Compound; Symmetry; Case; Theory; Remark; Formation enthalpy [eV/atom]; experimental value
Zn2LaAuTe4; P2/m; -; r2SCAN; -; -0.59; -
ZrPt3Se6Te2; P3m1; -; LDA; doubtful: it includes the strain energy of another functional's geometry; -0.56; -
Rh3Pt; I4/mmm; -; PBEsol; -; -0.02; -
Ba2PtNiSb2; P-6m2; -; rev-vdW-DF2; doubtful: it includes the strain energy of another functional's geometry; -0.78; -
InAl3P3Sb; Pmm2; -; MS2; -; -0.44; -
MoCr3Al2C2; P3m1; -; AM05; -; -0.19; -
Ni3In2Bi; P6/mmm; P6/mmm order with 33% unlike pairs; OFR2; doubtful: it includes the strain energy of another functional's geometry; -0.10; -
Ta2Pd3Pt3; Pmmm; -; HSE06; -; -0.78; -
VPt2; I41/amd; -; r2SCAN; doubtful: it includes the strain energy of another functional's geometry; -0.52; VPt2 (Immm): formation enthalpy -111.6 kJ/mol, or -0.3856 eV/atom (direct synthesis calorimetry at 1473 K)
Lu5BiTe4; Immm; -; optB88-vdW; doubtful: it includes the strain energy of another functional's geometry; -1.02; -
La6YSe8; Fm-3m; -; HSE06; -; -2.21; -
NiCu4; P42/m; -; r2SCAN; doubtful: it includes the strain energy of another functional's geometry; 0.01; -
laurite (RuS2); -; -; r²SCAN+D3(BJ); -; -0.81; formation enthalpy -47 kcal/mol (298 K)
Y2AsBi; P4/mmm; -; RPA@r²SCAN; -; -1.34; -
MoRh8; I4/mmm; -; MS-B86bl; doubtful: it includes the strain energy of another functional's geometry; -0.13; -
Hg5PbS3Se3; P3m1; -; PBEsol+D3; -; -0.33; -
high-temperature tetragonal La2NiO4; -; -; r²SCAN+rVV10; doubtful: it includes the strain energy of another functional's geometry; -3.04; -
SrCa2In4O9; R32; -; HSE06; doubtful: it includes the strain energy of another functional's geometry; -2.09; -
LiBa2CuAs2; P-6m2; -; r2SCAN; -; -1.04; -
NiCu3InBi; P3m1; -; PET-OMat-S (machine-learned potential); doubtful: it relaxed to a cell whose proportions differ from the given one's by over 8%; 0.15; -
CdAt2; R-3m; -; r²SCAN+rVV10; -; -0.78; -
scheelite-type CaMoO4; -; -; HSE06; -; -2.59; formation enthalpy -1546.8 kJ/mol (298 K)
SrY4Se5; R-3m; -; PBEsol; -; -1.89; -
Al5GaP5As; Pmm2; -; LDA; doubtful: it includes the strain energy of another functional's geometry; -0.57; -